{"formula": "Heusler MnCo₂Ge", "case": "(001)-plane biaxial strain: -1.6%", "experimental value": "unstrained MnCo2Ge (Fm-3m): saturation moment per atom = 1.25 μB (polycrystal, 4.2 K, magnetisation at 70 kOe)", "xc": "PBEsol", "net magnetic moment μ [Bohr magnetons per atom]": 1.2}
{"formula": "Mn₅FeCo₄", "sg": "P4/mmm", "xc": "rVV10", "net magnetic moment μ [Bohr magnetons per atom]": 1.9}
{"formula": "PbFI", "case": "sheet", "xc": "GLLB-SC", "remark": "doubtful", "harmonic mean of the directional hole effective masses [m_e]": 0.868}
{"formula": "HgS (mercury(II) sulfide)", "sg": "R3m", "xc": "PET-OMat-S (machine-learned potential)", "G_VRH [GPa]": 16.25, "Young's modulus (Voigt–Reuss–Hill average) [GPa]": 43.87, "elastic modulus C11 [GPa]": 71.95, "elastic modulus C12 [GPa]": 40.23, "elastic modulus C13 [GPa]": 32.93, "elastic modulus C33 [GPa]": 82.81}
{"formula": "Sn3CdS2Se2", "sg": "R-3m", "xc": "MACE-MPA-0 (machine-learned potential)", "bulk modulus B_0 [GPa]": 56}
{"formula": "Y6ScGaN8", "sg": "P2/m", "xc": "revTPSS", "volume [Å^3/atom]": 14}
{"formula": "Ti2NbMoSe8", "sg": "Cm", "xc": "r2SCAN+rVV10", "a [Å]": 26.40, "lattice parameter b [Å]": 3.419, "lattice constant c [Å]": 5.985, "volumetric mass density [g/cm³]": 5.784, "average nearest-neighbor distance ⟨d_NN⟩ [Å]": 2.557, "∠(a, c) of the conventional cell [degrees]": 103.1}
{"formula": "Lu2Hf2O7", "sg": "C2/m", "xc": "LDA (VWN)", "computed energy gap [eV]": 4.0}